B2 ScRu: calculated and measured properties

### Volume
| source | value | notes |
|---|---|---|
| OFR2 | 16.12 Å³/atom | calculated |
| TPSS | 16.25 Å³/atom | calculated |
| PBEsol+SOC | 15.91 Å³/atom | calculated |
| PET-MAD (a learned potential that was trained on r²SCAN), at its own relaxed structure and not DFT's | 16.31 Å³/atom | calculated |
| CHGNet 0.3.0 (machine-learned potential) | 16.55 Å³/atom | calculated |
| PBE0 | 16.21 Å³/atom | calculated |
| MS2 | 16.26 Å³/atom | calculated |
| revPBE | 16.86 Å³/atom | calculated |
| r²SCAN | 16.29 Å³/atom | calculated |
| GGA-PBEsol | 15.91 Å³/atom | calculated |
| LDA | 15.4 Å³/atom | calculated |
| AM05 | 15.89 Å³/atom | calculated |
| HSE | 16.2 Å³/atom | calculated |
| r²SCAN0 | 16.12 Å³/atom | calculated |
| experiment | 16.43 Å³/atom | diffraction |

### Young's modulus
| source | value | notes |
|---|---|---|
| GGA-PBEsol | 154 GPa | calculated |
| CHGNet 0.3.0 (machine-learned potential) | 63.77 GPa | calculated |
| SevenNet-l3i5 (machine-learned potential) | 113.8 GPa | calculated |
| LDA | 162.6 GPa | calculated |
| WC | 159.5 GPa | calculated |
| PET-OMAD-S (machine-learned potential) | 131.3 GPa | calculated |
| GGA-PBE | 145.5 GPa | calculated |
| PET-MAD-S 1.6 (machine-learned potential) | 143.5 GPa | calculated |
| AM05 | 153 GPa | calculated |
| RPBE | 136.2 GPa | calculated |
| r²SCAN | 153 GPa | calculated |
| PET-OMat-S (machine-learned potential) | 120.2 GPa | calculated |
| experiment | 155 GPa | B2 |

### Lattice constant a
| source | value | notes |
|---|---|---|
| RPBE | 3.238 Å | calculated |
| GGA-PBE | 3.211 Å | calculated |
| optB88-vdW | 3.198 Å | calculated |
| AM05 | 3.165 Å | calculated |
| optB86b-vdW | 3.183 Å | calculated |
| BLYP | 3.25 Å | calculated |
| GGA-PBEsol | 3.169 Å | calculated |
| BEEF-vdW | 3.217 Å | calculated |
| HSE | 3.186 Å | calculated |
| LDA | 3.134 Å | calculated |
| r²SCANh | 3.187 Å | calculated |
| PBE0 | 3.188 Å | calculated |
| B3LYP | 3.221 Å | calculated |
| r²SCAN | 3.199 Å | calculated |
| experiment | 3.203 Å | experimental lattice constant quoted from earlier work |